Simulation summary

formula, symmetry, system, functional, remark, result, expt.
rhombohedral trinickel carbide, -, -1.2% biaxial strain parallel to (0001), r2SCAN, -, atomic volume 9.5 Å^3/atom, -
BaS₂Se₂Y₂, Cccm, keeping the BaIn₂S₂Se₂ lattice, PBEsol, without LO-TO splitting, maximum zone-center phonon frequency (no LO-TO splitting) 362 cm-1, -
AgLaPt₄, P6̄m2, -, r²SCAN+SOC, -, density of electronic states g(E) within roughly 0.2 eV on either side of the Fermi level 0.639 states/eV per atom, -
B3 aluminium arsenide, -, -2% biaxial strain parallel to (111), PBEsol+D4, -, strain energy 9.406 meV/atom; ⟨σ∥⟩ (tension positive) -3.438 GPa, -
Co₃GaMg₂, R3̄m, +2% biaxial strain parallel to (0001), PBEsol, -, magnetization M 0.58 μ_B/atom, -
Al₃Cu₂PdSc₂Zr, Amm2, -, AM05, -, E_f -0.56 eV/atom, -
GeO₈Si₂Ti, Immm, -, r2SCAN, -, "hole conductivity effective mass (directional harmonic mean) 1.480 m₀; highest Γ-point phonon frequency of the simulation cell 908.6 cm-1; E_mix (ref. GeSiO₄ and TiSiO₄, both Cmmm) 26.37 meV/atom", -
Bi₂SSn₂Te₄, R3m, -, r²SCAN+rVV10, -, calculated VBM–CBM gap 0.50 eV, -
gamma-tellurium(IV) oxide, P2₁2₁2₁, -1.2% uniaxial strain parallel to [100], r²SCAN+rVV10, -, strain energy 0.440 meV/atom; uniaxial tensile stress (negative in compression) -0.780 GPa, -
AsP₁₁Sr₄, P1, -, optB88-vdW, doubtful, hole conductivity effective mass (directional harmonic mean) 0.921 m₀, -
Ag2CdGeTe2Se2, C2, -1.5% biaxial strain in the (100) plane, HSE12, -, calculated VBM–CBM gap 1.02 eV, -
Cu₂NiZn, P4/mmm, -, WC, -, density of electronic states g(E) within roughly 0.2 eV on either side of the Fermi level 0.280 states/eV per atom, -
InIrRhTa, I4̄m2, keeping the ZrIrRhIn lattice, HSE06, -, density of electronic states g(E) within roughly 0.2 eV on either side of the Fermi level 0.265 states/eV per atom; mean carrier speed at the Fermi energy 3.496 10⁵ m/s, -
AsMg₂Sb₃Sr₄, Cm, -, PET-MAD-S 1.6 (machine-learned potential), -, atomic volume 32.8 Å^3/atom, -
iridium, R3̄m, -, PBEsol, -, "bulk resistivity × MFP, basal plane 4.282 10⁻¹⁶ Ω m²; out-of-plane (c-axis) ρλ product 5.385 10⁻¹⁶ Ω m²", -
BCo₃Zr, Pm3̄m, -, MACE-MPA-0 (machine-learned potential), -, atomic volume 11.7 Å^3/atom, -
Ag₂BaSi₂, I4/mmm, +2% biaxial strain parallel to (110), BEEF-vdW, -, softest optical mode frequency at q = 0 (negative if unstable) 65.08 cm-1, -
Ti₅Zn, P4/mmm, -, r2SCAN, -, bulk resistivity at room temperature 78.7 μΩ·cm, -
Al₂In₃N₅, Imm2, -, PET-MAD-S 1.6 (machine-learned potential), -, E_f -0.68 eV/atom, -
NiRu₂Sc₃, Cmmm, -, r²SCAN-L, -, density of electronic states g(E) within roughly 0.2 eV on either side of the Fermi level 0.467 states/eV per atom, -
NbTi2SiC4, P3m1, -, MACE-MPA-0 (machine-learned potential), -, elastic tensor component C44 45.59 GPa; polycrystalline Poisson's ratio ν (Hill average) 0.350; vL (polycrystal) 7.202 km/s; polycrystalline transverse sound velocity 3.460 km/s; elastic Debye temperature θD 494.3 K, -
Sr2AuCu, Amm2, -, PBEsol, -, bulk resistivity at room temperature 14.4 μΩ·cm, -
Rh₃Si, P4/mmm, -, HSE06, -, magnetization M 0.61 μ_B/atom, -
BiF₆KNaRb, F4̄3m, keeping the KRbNaInF₆ lattice, HSE06, without LO-TO splitting, maximum zone-center phonon frequency (no LO-TO splitting) 544 cm-1, -
Ba₂MgO₆Se, Fm3̄m, -, MACE-MPA-0+D3(BJ) (machine-learned potential), -, vL (polycrystal) 6.201 km/s; polycrystalline transverse sound velocity 3.552 km/s; elastic Debye temperature θD 501.7 K, -
AuMg₂Sc, P4mm, -, PBEsol, without LO-TO splitting, maximum zone-center phonon frequency (no LO-TO splitting) 252 cm-1, -
MoRu₂Si, P4/mmm, -, PET-OMAD-S (machine-learned potential), -, atomic volume 13.3 Å^3/atom, -
perovskite lanthanum scandium oxide, -, +2.4% uniaxial strain parallel to [010], evGW0@r²SCAN, -, calculated smallest valence-to-conduction band gap at the same k-point 7.039 eV, unstrained LaScO3 (Pnma): band gap 6.0 eV (onset of optical conductivity)
MgN₄NiTh₂, Pmm2, -, r2SCAN, -, E_f -1.09 eV/atom, -
Cs3RbLi2P2, Pm, -, r2SCAN, doubtful, hole conductivity effective mass (directional harmonic mean) 1.760 m₀, -
CsNaLiP, R3m, -, HSE06, -, calculated VBM–CBM gap 0.71 eV, -
calcium dioxide, C2/c, -, LDA, -, atomic volume 11.7 Å^3/atom, -